Crystal  Space group  Case  Functional  Remark  Result  experiment
tetradymite-type Bi2Te2Se  -  -0.75% uniaxial strain along [1-100]  MACE-MPA-0+D3(BJ) (machine-learned potential)  -  volume per atom 32 Å³ per atom  -
Al2Ga2S5Se  C2  -  DFT (r2SCAN)  -  crystallographic density Dx 3.943 g/cm³; average nearest-neighbor distance 2.392 Å; length of lattice vector a 10.71 Å; b-axis lattice constant 6.123 Å; c-axis length 6.679 Å; conventional unit cell angle β 123.7 °  -
Ta5CN4  R-3m  at 3 GPa  DFT-PBEsol  -  calculated bandgap energy 0.0 eV  -
LaPdSi2  No. 63  +0.75% biaxial strain in the (001) plane  HISS+SOC  -  calculated bandgap energy 0.0 eV  -
L12 TaCo3  No. 221  -  PET-OMat-S (machine-learned potential)  -  volume per atom 12 Å³ per atom  volume 12.36 Å³/atom (diffraction)
ZrZnInAl  Pmmm  -  DFT-PBEsol  -  formation energy from the elements -0.4 eV atom⁻¹  -
Ga2Al5P4Bi3  R3m  -  DFT-PBEsol  -  formation energy from the elements -0.1 eV atom⁻¹  -
ZrNiSi3  No. 65  -  TASK  -  density of states within about 0.2 eV of the Fermi energy 0.173 states/eV per atom  -
RbCrTeO6  No. 149  at 15 GPa  PET-OMat-S (machine-learned potential)  -  volume per atom 13 Å³ per atom  -
Cr3PtN  No. 115  -  mBEEF  -  density of states within about 0.4 eV of the Fermi energy 0.694 states/eV per atom; maximum local spin moment 2.659 μ_B  -
Hf2Te  No. 12  +2% biaxial strain in the (001) plane  DFT (r2SCAN)  -  volume per atom 25 Å³ per atom  -
Mn2MoN  No. 160  -  PET-OMat-S (machine-learned potential)  -  volume per atom 11 Å³ per atom  -
Na4SrCSe  No. 187  -  MACE-MPA-0 (machine-learned potential)  doubtful: it relaxed to a cell whose proportions differ from the given one's by over 8%; without LO-TO splitting  top zone-centre optical mode 244 cm-1  -
Sb2GaP2As  No. 44  -  PET-OMat-S (machine-learned potential)  -  volume per atom 27 Å³ per atom  -
Sc4TiTe3  No. 221  -  WC  -  calculated bandgap energy 0.0 eV  -
ordered HfSe1.25S0.75  No. 6  -  r2SCAN+D3(BJ)  -  length of lattice vector a 6.415 Å; b-axis lattice constant 3.708 Å; c-axis length 12.55 Å; crystallographic density Dx 6.793 g/cm³; average nearest-neighbor distance 2.590 Å; conventional unit cell angle β 99.32 °  -
Ag3InSn2  No. 191  -  MACE-MPA-0 (machine-learned potential)  -  volume per atom 25 Å³ per atom  -
Lu4CO3  Cmmm  -4.5% biaxial strain in the (001) plane, other dimensions held  DFT (r2SCAN)  -  density of states within about 0.2 eV of the Fermi energy 0.222 states/eV per atom; ⟨σ∥⟩ (tension positive) -22.94 GPa  -
Ga3AlBSb5  R3m  +1% biaxial strain in the (0001) plane  DFT (r2SCAN)  -  density of states within about 0.2 eV of the Fermi energy 0.037 states/eV per atom; strain energy per atom 2.167 meV atom⁻¹; ⟨σ∥⟩ (tension positive) 1.256 GPa  -
ScI3  P63/m  started as P63  PET-OMAD-S+D3(BJ) (machine-learned potential)  -  energy relative to the P63/m phase 0.00 meV atom⁻¹  -
CoPd2Ni6  No. 12  -  DFT-PBEsol  -  volume per atom 11 Å³ per atom  -
MnPd2  No. 12  -  DFT (r2SCAN)  -  volume per atom 15 Å³ per atom  -
Y3O4At  No. 123  -  hybrid DFT (HSE06)  -  volume per atom 18 Å³ per atom  -
MoIrRh3Ni3  No. 115  -  DFT (LDA)  -  density of states within about 0.2 eV of the Fermi energy 1.560 states/eV per atom  -